First-principles data

According to MACE-MPA-0 (machine-learned potential), GaAl3Sb4 (Pmm2) (remark: doubtful: it relaxed to a cell whose proportions differ from the given one's by over 8%) has a volume of 29 Å³/atom.
Experimentally, unstrained InP (cubic -43m, F-43m) has a density of 4787 kg/m³. According to PBE, zinc-blende InP (#216) ((110)-plane biaxial strain: +2.4%) has a density of 4.454 g/cm³, a mean distance to the nearest neighbour of 2.591 Å, a shortest distance from In to its first shell of neighbours of 2.591 Å, a longest distance from In to its first shell of neighbours of 2.618 Å and a strain normal to the (110) plane of -1.421 %.
At the PBE level, YSc2N3 (#63) shows a formation energy of -1.7 eV/atom.
In the lab, CdSe (P63mc) shows a C44 of 13.17 GPa (hexagonal, single crystal, constant electric field), a Poisson's ratio of 0.37, a longitudinal speed of sound of 3.68 km/s (polycrystal, 295 K, ultrasonic pulse-echo), a transverse speed of sound of 1.622 km/s (polycrystal, 295 K, ultrasonic pulse-echo) and a Debye temperature of 181 K. At the Stillinger-Weber (force field) level, wurtzite CdSe shows an elastic constant C44 of 28.93 GPa, a Poisson's ratio (Hill average) of 0.255, a longitudinal speed of sound in a polycrystal of 4.073 km/s, a transverse speed of sound in a polycrystal of 2.335 km/s and an elastic Debye temperature of 255.3 K.
According to PBE, L12 Ni3Pt has a density of states within about 0.2 eV of the Fermi level of 1.622 states/eV per atom, a spin polarisation near the Fermi level of -70.59 %, a shear modulus (Hill average) of 91.09 GPa, a Young's modulus (Hill average) of 237.9 GPa, an elastic constant C11 of 281.9 GPa and an elastic constant C12 of 165.0 GPa.
At the GFN1-xTB (tight binding) level, SnGe7 (#38) (+1% uniaxial strain parallel to [100]) shows a density of states within about 0.2 eV of the Fermi level of 0.033 states/eV per atom, an energy relative to the unstrained cell of 0.633 meV/atom and a uniaxial stress, positive in tension of 0.740 GPa.
According to PBE, TiVO4 (#31) has a density of 3.931 g/cm³, a mean distance to the nearest neighbour of 1.866 Å, a lattice constant a of 3.843 Å, a lattice constant b of 3.703 Å, a lattice constant c of 9.665 Å and a shortest distance from V to another atom of 1.760 Å.
At the LDA level, MnZn3 (#166) (remark: not the ground state; doubtful) shows a formation energy of 0.1 eV/atom.